First-principles data

With r2SCAN meta-GGA, we obtain for CaZn<sub>2</sub>P<sub>2</sub> (P-3m1) an average volume per atom of 18.9 Å3/atom. As measured, it has a volume of 19.31 Å³/atom (diffraction).
Calculations on pyrochlore lutetium stannate with r²SCAN+rVV10 yield an average volume per atom of 12.4 Å3/atom.